Simulation summary

intermetallic Ce₂Rh (space group R3̄m)
functional: DFT-HSE06
calculated electronic band gap: 0.0 eV

scandium bismuth telluride Sc₄Bi₃Te (space group Cmmm)
functional: optB86b-vdW
V/N: 26 Å³ per atom

Zn₂GeSiN₄ (space group I4̄)
functional: PBEsol+D3(BJ)
remark: doubtful: it includes the strain energy of another functional's geometry
ΔH_f: -0.6 eV per atom

ZnAg₂SiO₄ (space group Pc), +1% uniaxial strain parallel to [001]
functional: SG4
E_strain: 0.150 meV/atom
σ (uniaxial, tension positive): 0.430 GPa

SrB₂SiS₆ (space group P1)
functional: DFT-r2SCAN
remark: without LO-TO splitting
top zone-centre optical mode: 711 cm⁻¹

GaB₂As₂Sb (space group I4̄m2)
functional: HSE06@PBE
calculated electronic band gap: 0.9 eV

magnesium cadmium zinc oxide Mg₂CdZn₂O₅ (space group Imm2)
functional: DFT-r2SCAN
remark: without LO-TO splitting
top zone-centre optical mode: 635 cm⁻¹

intermetallic K₂PbSnBi₂ (space group P3m1)
functional: DFT-PBEsol
bulk modulus: 20 GPa

ordered Ta₀.₅Nb₀.₅Mn (space group P4/mmm)
functional: PBEsol+DMFT
calculated electronic band gap: 0.0 eV

Sb2STeSe (space group P2/m)
functional: SOGGA11-X
calculated lowest direct bandgap: 1.487 eV

LuBiO3 (space group R-3), at 2 GPa
functional: TPSS
calculated electronic band gap: 2.6 eV

ordered In₀.₅Al₀.₅Cl₃ (space group C2)
functional: r2SCAN+D3(BJ)
m_e*: 0.90 m₀

RbK3Na2As2 (space group P3m1), -1% uniaxial strain along [11-20]
functional: DFT-r2SCAN
remark: without LO-TO splitting
top zone-centre optical mode: 166 cm⁻¹

beryllium cadmium oxide BeCd₂O₃ (space group Imm2)
functional: DFT-PBEsol
ΔH_f: -1.5 eV per atom

Y₂Se₂Te (space group P3̄m1), lattice fixed to that of Y₂S₂Te
functional: DFT-HSE06
calculated lowest direct bandgap: 2.232 eV

Al₂Na₆AsP₃ (space group Cm)
functional: vdW-DF-C09
ΔH_f: -0.5 eV per atom

yttrium rhodium cobalt phosphide YRhCoP₂ (space group I4̄m2)
functional: DFT-HSE06
remark: not the ground state
bulk modulus: 155 GPa

Ga₂In₂S₃Se (space group P3m1)
functional: r2SCAN+D3(BJ)
min. optical phonon freq. at Γ (imag. as negative): 20.13 cm⁻¹

K₃GeSe₃ (space group C2/m), biaxial ε_∥ = -1.2%, (010) plane
functional: r2SCAN0
calculated lowest direct bandgap: 3.758 eV

InPd (space group P63/mmc)
functional: DFT-HSE06
V/N: 20 Å³ per atom

ScSeF (space group C2/m), +2.25% equibiaxial strain in (001), other strain components zero
functional: rVV10
remark: without LO-TO splitting
top zone-centre optical mode: 351 cm⁻¹

TaO (tantalum monoxide) (space group P4/nmm), +1.2% uniaxial strain parallel to [001]
functional: optPBE-vdW
V/N: 12 Å³ per atom
experimental value: unstrained TaO (Fm-3m): volume = 10.50 Å³/atom (diffraction)

intermetallic Ir₂SnPb₃ (space group Pn3̄m)
functional: PET-OMAD-S+D3(BJ) (machine-learned potential)
min. optical phonon freq. at Γ (imag. as negative): 53.08 cm⁻¹

intermetallic AuPt₃ (space group Pmmm)
functional: DFT-HSE06
electronic DOS in a window of about ±0.2 eV centered on the Fermi energy: 0.916 states/eV per atom
average electron speed at the Fermi level: 4.202 10⁵ m/s